crystal; symmetry; case; functional; result; experiment
LaLuO3; P-6m2; -; PBEsol; "long-wavelength index of refraction (isotropic average) 1.933; optical anisotropy Δn (n_e − n_o) 0.278"; -
zinc-blende AlP; F-43m; -; PET-OMAD-S (machine-learned potential); "Hill-averaged shear modulus G_H 42.91 GPa; Hill Young's modulus E_H 109.8 GPa; elastic constant C11 121.2 GPa; elastic constant C12 63.55 GPa; elastic constant C44 56.04 GPa; highest phonon frequency at q = 0 for the cell used in the calculation 431.4 cm-1"; -
ordered AlP₀.₅Sb₀.₅; P4̄m2; uniaxial [110] strain of +1.2%; LDA; "E_strain 0.796 meV per atom; uniaxial stress (+ tensile, − compressive) 0.902 GPa"; -
rock-salt NaBr; Fm-3m; -; HSE06@PBE; computed E_g 5.34 eV; band gap 7.5 eV (NaCl structure)
WGeSi; I4mm; -; SevenNet-l3i5 (machine-learned potential); bulk modulus B 216 GPa; -
half-Heusler YNiSb; -; -; WC; direction-averaged hole mass m_h (harmonic mean) 0.256 m0; -
NiAs-type nickel(II) selenide; -; -; PBEsol; electrical resistivity at 300 K 25.7 μΩ·cm; -
perovskite potassium magnesium hydride; -; uniaxial [111] strain of -1.5%; PBE; computed E_g 2.64 eV; -
2H-zinc(II) selenide; -; -; r²SCANh; computed E_g 2.63 eV; band gap 2.8 eV (wurtzite)
cubic gallium(III) phosphide; -; pressurized to 4 GPa; PBEsol; V/N 19.2 Å3/atom; GaP (F-43m) at ambient pressure: volume 20.24 Å³/atom (diffraction)
fcc iridium; Fm3̄m; (001) in-plane biaxial strain of +1.5%; PBEsol; V/N 14.3 Å3/atom; unstrained Ir (Fm-3m): volume 14.15 Å³/atom (diffraction)
fcc aluminum; -; (111) in-plane biaxial strain of -0.8%; PBE; "electronic density of states near the Fermi level (within about 0.2 eV) 0.389 states/eV per atom; mean Fermi velocity ⟨v_F⟩ 14.99 10⁵ m/s; polarization-averaged intraband plasma energy 12.40 eV; Drude plasma frequency for light polarized in the basal plane 12.31 eV; intraband plasma energy for polarisation parallel to the c axis 12.59 eV; bulk resistivity × MFP, directional mean 5.064 10⁻¹⁶ Ω m²"; unstrained Al (Fm-3m): plasma energy 12.3 eV (Drude fit to optical data), plasma energy 14.8 eV, plasma energy 14.9 eV, product of resistivity and mean free path 7.6 10⁻¹⁶ Ω m² (single crystal, by Fuchs' model, residual resistivity against thickness)
rocksalt zirconium monocarbide; Fm3̄m; -; PBE; electronic density of states near the Fermi level (within about 0.4 eV) 0.166 states/eV per atom; -
B₃As₂Sb; P3m1; -; optB86b-vdW; V/N 15.4 Å3/atom; -
MgCdS2; P3m1; -; LDA; computed E_g 1.86 eV; -
ordered Mg₀.₅Zn₀.₅Te; P3m1; -; PET-OMAD-S (machine-learned potential); "elastic constant C44 12.82 GPa; polycrystalline Poisson's ratio ν (Hill average) 0.332; aggregate compressional wave velocity V_P 3.626 km/s; transverse sound velocity v_t of the polycrystalline aggregate 1.817 km/s; θ_D from the mean sound velocity 194.0 K"; -